{"formula": "W(100) (Im-3m) on top of CuAlTe2(001) (I-42d)", "xc": "r²SCAN+rVV10 with HSE06 band edges", "remark": "this method failed a lab check: a barrier's change between two metals on one substrate", "electron Schottky barrier [eV]": 1.65, "hole Schottky barrier [eV]": 0.456}
{"formula": "interface of β-Ga2O3 with β-Al0.75In0.25GaO3, strained to β-Ga2O3 (010)", "xc": "a dielectric-dependent hybrid + SOC", "remark": "this method failed a lab check: barrier for holes", "valence band offset E_v(β-Ga2O3) − E_v(β-Al0.75In0.25GaO3) [eV]": -0.0178}
{"formula": "GaAs0.6875Sb0.3125/In0.375Ga0.625As on In0.25Al0.75As(001)", "xc": "HSE06 + SOC", "conduction band offset E_c(In0.375Ga0.625As) − E_c(GaAs0.6875Sb0.3125) [eV]": -0.352, "valence band offset E_v(GaAs0.6875Sb0.3125) − E_v(In0.375Ga0.625As) [eV]": 0.281, "calculated bandgap of GaAs0.6875Sb0.3125 [eV]": 0.834, "calculated bandgap of In0.375Ga0.625As [eV]": 0.764}
{"formula": "Ni(001) on ThO2(111) (fluorite structure)", "xc": "r²SCAN+rVV10", "remark": "this method failed a lab check: a work of adhesion's change between two substrates", "interfacial cleavage energy [J m⁻²]": 1.57, "interfacial work of adhesion (bounded above by 2γ of the metal) [J m⁻²]": 1.57, "contact angle [deg]": 117, "measured": "Ni on ThO2: work of adhesion 1.1 J/m² (1473 K, solid metal, equilibrium particle profile)"}
{"formula": "MgS(100) (Fm-3m) with a Co2FeAl(100) (Fm-3m) overlayer", "xc": "r²SCAN+rVV10", "shortest film–substrate distance [Å]": 2.25, "interface dipole barrier [eV]": 1.35}
{"formula": "Bi2Al4O9(001) (Pbam) with a W2B(001) (I4/mcm) overlayer", "xc": "r²SCAN+rVV10", "remark": "this method failed a lab check: work of separation", "work of separation (WoS) [J m⁻²]": 1.90}
{"formula": "Sb2S3(101) (Pnma) with a Ni3Sn4(100) (C2/m) overlayer", "xc": "r²SCAN+rVV10", "shortest film–substrate distance [Å]": 2.15, "interface dipole barrier [eV]": -1.10}
{"formula": "BeGeN2", "sg": "P3m1", "xc": "DFT-HSE06", "calculated E_g^dir [eV]": 5.29, "calculated energy gap including spin-orbit interaction [eV]": 3.62, "measured": "BeGeN2 (Pmc21): band gap 4.9 eV (powder, diffuse reflectance)"}
{"formula": "interface of InGaAs (In content 31.25%) with Al0.5Ga0.5As0.375Sb0.625, strained to In0.375Al0.625As (001)", "xc": "HSE06 + SOC", "conduction band offset E_c(Al0.5Ga0.5As0.375Sb0.625) − E_c(In0.3125Ga0.6875As) [eV]": 0.895, "valence band offset E_v(In0.3125Ga0.6875As) − E_v(Al0.5Ga0.5As0.375Sb0.625) [eV]": -0.359, "calculated bandgap of In0.3125Ga0.6875As [eV]": 0.719, "calculated bandgap of Al0.5Ga0.5As0.375Sb0.625 [eV]": 1.25}
{"formula": "Ru on CdSe(0001)", "xc": "r²SCAN with HSE06 band edges", "remark": "this method failed a lab check: a barrier's change between two contacts on one III–V crystal; this method failed a lab check: a barrier's change between two nitrides or other such compounds on Si or Ge", "electron Schottky barrier [eV]": -0.531, "hole Schottky barrier [eV]": 1.95}
{"formula": "ZrTe2(0001) (P-3m1) with a Cu(111) (Fm-3m) overlayer", "xc": "r²SCAN+rVV10", "work of separation (WoS) [J m⁻²]": 1.17, "shortest film–substrate distance [Å]": 2.51, "contact potential difference Φ(Cu) − Φ(ZrTe2) [eV]": -0.266}
{"formula": "BiO2(100) (C2/c) with a ZrO2(210) (Pca21) overlayer", "xc": "r²SCAN+rVV10", "work of separation (WoS) [J m⁻²]": 1.17, "shortest film–substrate distance [Å]": 2.07, "interface dipole barrier [eV]": 1.12}